Computed values

Formula	Symmetry	Case	experiment	Theory	Remark	Result
TiAl3-type Pt₃V	-	-	Pt3V (phase not stated): ordered moment 1 μB (for V, 1.7 K, atomically ordered)	HISS	-	density of states within about 0.2 eV of the Fermi level 0.505 states/eV per atom; spin polarisation near the Fermi level 54.27 %; largest spin moment on one atom 2.011 μB
Al₇As₄Sb₃	R3	+2.4% uniaxial strain along [0001], other dimensions held	-	DD-RSH-CAM	-	computed smallest direct gap 2.173 eV
ZrCu₄S₄	I4̄2m	-	-	r2SCAN	-	onset of strong absorption (10 per μm) 2.426 eV; reflectance at 589 nm 32.22 %; refractive index at 589 nm 3.623; extinction coefficient at 589 nm 0.103; refractive index at 193 nm 2.537; extinction coefficient at 193 nm 1.321
B₃Al₄As₆Sb	Imm2	-	-	PET-MAD-S 1.6 (machine-learned potential)	-	bulk modulus 84 GPa
Au₅PtPdFe	Pmm2	-	-	PBEsol	not the ground state	density 17.56 g/cm³; mean distance to the nearest neighbour 2.769 Å; lattice constant a 3.893 Å; lattice constant b 4.040 Å; lattice constant c 8.072 Å; mean distance from the Pd site to its 12 nearest neighbours 2.804 Å
Cd₂CoMn	P4/mmm	-	-	HSE06	-	net magnetic moment 1.53 μB per atom
Ag₅Mg₅SrBa	Pmmm	-	-	r2SCAN	-	density of states within about 0.4 eV of the Fermi level 0.496 states/eV per atom
Ta5CrMn6	Immm	-	-	r2SCAN	-	density 13.05 g/cm³; mean distance to the nearest neighbour 2.570 Å; lattice constant a 4.258 Å; lattice constant b 6.025 Å; lattice constant c 12.77 Å; mean distance from the Ta site to its 8 nearest neighbours 2.613 Å
Ni₁₂Pt₂MoCr	Cmmm	+1.5% shear strain between [001] and [010]	-	PBEsol	-	density of states within about 0.4 eV of the Fermi level 1.419 states/eV per atom; spin polarisation near the Fermi level 14.63 %; largest spin moment on one atom 1.554 μB; energy relative to the unstrained cell 0.489 meV/atom; shear stress 0.922 GPa
CsGeO₆Cl	P312	+0.8% uniaxial strain along [11-20]	-	PBEsol	-	energy relative to the unstrained cell 0.337 meV/atom; uniaxial stress, positive in tension 1.124 GPa
CdZn2SeTe2	P3m1	+1.5% uniaxial strain along [11-20]	-	Stillinger-Weber (force field)	-	energy relative to the unstrained cell 1.142 meV/atom; uniaxial stress, positive in tension 0.869 GPa
HfZr₄SiN₂	P6̄m2	+2.4% biaxial strain in the (0001) plane	-	HSE06	-	computed band gap 0.00 eV
V₃TaTi₂C₄	P3̄m1	at 8 GPa	-	HISS	doubtful: the cell isn't fully relaxed	volume 11.0 Å³ per atom
AlGa₅N₃As₃	P3m1	-1.2% biaxial strain in the (0001) plane	-	HSE06	-	computed band gap 0.00 eV
CrPt4RhP	P4/mmm	-	-	PET-OMat-S (machine-learned potential)	without LO-TO splitting	highest zone-center phonon frequency 329 cm⁻¹
Al₂GaCo	Cmcm	-	-	TM	doubtful: it includes the strain energy of another functional's geometry	formation energy -0.31 eV per atom
MoTa₄Te₁₀	R3m	-	-	r2SCAN+rVV10	-	density 8.616 g/cm³; mean distance to the nearest neighbour 2.779 Å; lattice constant a 3.661 Å; lattice constant c 104.4 Å; mean distance from the Te site to its 3 nearest neighbours 2.780 Å
Au₃GeS₄	Pmn2₁	-	-	LDA	doubtful: it includes the strain energy of another functional's geometry	formation energy -0.01 eV per atom
RbLuS2	P63/mmc	-	RbLuS2 (R-3m): volume 26.25 Å³/atom (293 K, diffraction)	MACE-MPA-0 (machine-learned potential)	-	volume 26.6 Å³ per atom
Al₄Ni₂PtIr	I4mm	-	-	LDA	-	volume 12.7 Å³ per atom
alpha-plumbous oxide	-	-	formation enthalpy -219 kJ/mol (litharge, 298 K)	optB88-vdW	-	formation energy -1.26 eV per atom
IrCo₃	P3m1	-	-	optB88-vdW	-	density of states within about 0.4 eV of the Fermi level 1.218 states/eV per atom; spin polarisation near the Fermi level -13.88 %; largest spin moment on one atom 1.593 μB
WSbS₅	C2/c	-	-	AM05	-	density of states within about 0.4 eV of the Fermi level 0.382 states/eV per atom
AlGaMgSe₂TeS	P1	P1 order with 50% unlike pairs	-	PBEsol	-	computed band gap 1.61 eV
Sn₃NiRu₂La₃	P6̄2m	-	-	PBEsol	doubtful: the cell is unstable against strain in DFT	elastic constant C44 49.36 GPa; Poisson's ratio (Hill average) 0.422
NbTiSc₂Ge₂	P4̄m2	-	-	r2SCAN	-	volume 18.8 Å³ per atom
CeZnIn	P63/mmc	+1.5% biaxial strain in the (11-20) plane	-	PBEsol	-	strain normal to the (11-20) plane -0.891 %
PbCdTe₂	P4/mmm	-	-	r2SCAN	-	elastic constant C13 17.21 GPa; elastic constant C33 104.2 GPa; elastic constant C44 15.70 GPa; Poisson's ratio (Hill average) 0.283; longitudinal speed of sound in a polycrystal 3.176 km/s; transverse speed of sound in a polycrystal 1.747 km/s
AlHfS₂	R3̄m	on the lattice of HfInS2	-	HSE06	-	density of states within about 0.2 eV of the Fermi level 0.295 states/eV per atom; mean Fermi velocity 7.845 10⁵ m/s
Cu₅Mn	Cmmm	-	-	r2SCAN	-	bulk modulus 145 GPa
Mn8C	Fm-3m	-	-	PBEsol	doubtful	density 8.197 g/cm³; mean distance to the nearest neighbour 2.022 Å; lattice constant a 7.152 Å; mean distance from the C site to its 6 nearest neighbours 1.876 Å
VCo3	P63/mmc	-3% biaxial strain in the (0001) plane	unstrained VCo3 (P6/mmm): volume 11.21 Å³/atom (diffraction)	MEAM (force field)	-	volume 10.8 Å³ per atom